Simulation summary

Formula	Space group	Case	Functional	Remark	Result	measured
cubic ordered Mg$_{0.25}$Hg$_{0.75}$Se	#221	-	PET-OMat-S (machine-learned potential)	-	formation energy per atom -0.3 eV per atom	-
rhodium	-	-	PET-OMAD-S (machine-learned potential)	-	G$_{H}$ 177.8 GPa; Young's modulus E in the Hill approximation 438.9 GPa; elastic constant C$_{11}$ 472.7 GPa; elastic constant C$_{12}$ 176.0 GPa; elastic constant C$_{44}$ 200.7 GPa; isotropic Poisson ratio (VRH) 0.234	shear modulus 150 GPa (fcc), Young's modulus 379 GPa (fcc), C11 412.6 GPa (single crystal, 300 K), C12 194 GPa (single crystal), C44 184 GPa (fcc, 300 K), Poisson's ratio 0.26 (fcc, 293 K)
tetragonal copper aluminum disulfide	#84	-	r2SCAN	-	crystallographic density D$_{x}$ 2.700 g/cm^3; average distance from each atom to its closest neighbor 2.179 Å; unit-cell edge length a 5.670 Å; c lattice constant 5.917 Å; average distance between S and its 3 nearest neighbours 2.236 Å	CuAlS2 (chalcopyrite, I-42d): density 3.47 g/cm³
monoclinic ordered Ta$_{0.25}$Nb$_{0.75}$	#10	-	PBEsol	-	electrical resistivity at 300 K 19 uOhm cm	-
InGaAl2Sb3As	Cm, monoclinic	-	r2SCAN	doubtful: the gap is so narrow that the bands may be inverted	effective mass of electrons 0.04 m_0	-
triclinic Ga$_{2}$Si$_{4}$O$_{11}$	#2	-	rVV10	-	frequency of the lowest Γ-point optical mode (negative values denote imaginary frequencies) -162.5 cm-1	-
rhombohedral In$_{4}$GaPAs$_{4}$	#160	biaxial ε$_{∥}$ = +1.5%, (0001) plane	PBEsol	-	frequency of the lowest Γ-point optical mode (negative values denote imaginary frequencies) 32.98 cm-1	-
AgBS2	C2/c	-	r2SCAN+D3(BJ)	doubtful: it relaxed to a cell whose proportions differ from the given one's by over 8%; without LO-TO splitting	top zone-centre optical mode 802 cm-1	-